[r²SCAN+rVV10] Ti4TaC4 (I4/m): average volume per atom = 11 Å3/atom
[GGA-PBEsol] Ti₄AlC₂ (Cmcm): bulk modulus B_0 = 171 GPa
[r²SCAN] CaRuSi (P4/nmm): ΔE_f = -0.7 eV atom⁻¹
[r²SCAN] zinc-blende GaP (F-43m), temperature: 300, grain: 1: κ_L,c(300 K) from DFT (r2SCAN) + phonon BTE = 102.07 W/m-K; vs measured: thermal conductivity 77 W/(m K) (zincblende, 298 K)
[DD-RSH-CAM with spin-orbit coupling] Cd₃BeSe₄ (P4̄3m): theoretical VBM–CBM gap = 2.5 eV
[r²SCAN] WMo₂MnB₄ (Amm2): net spin moment = 0.3 μ_B/atom
[HSE06, on the structure from r²SCAN+rVV10] β-SnS (Cmcm): electronic contribution to the relative permittivity at the HSE06 level = 15.38; vs measured: SnS (Pnma): electronic permittivity 14 (single crystal, along c, 300 K, oscillator fit to polarised far-infrared reflectivity)
[an optimally tuned hybrid (PBE-based)] NaBeSb (P63/mmc): tuned fraction of short-range exact exchange = 29.1 %, position variance ⟨r²⟩ − ⟨r⟩² of the tuning Wannier function = 4.41 Å²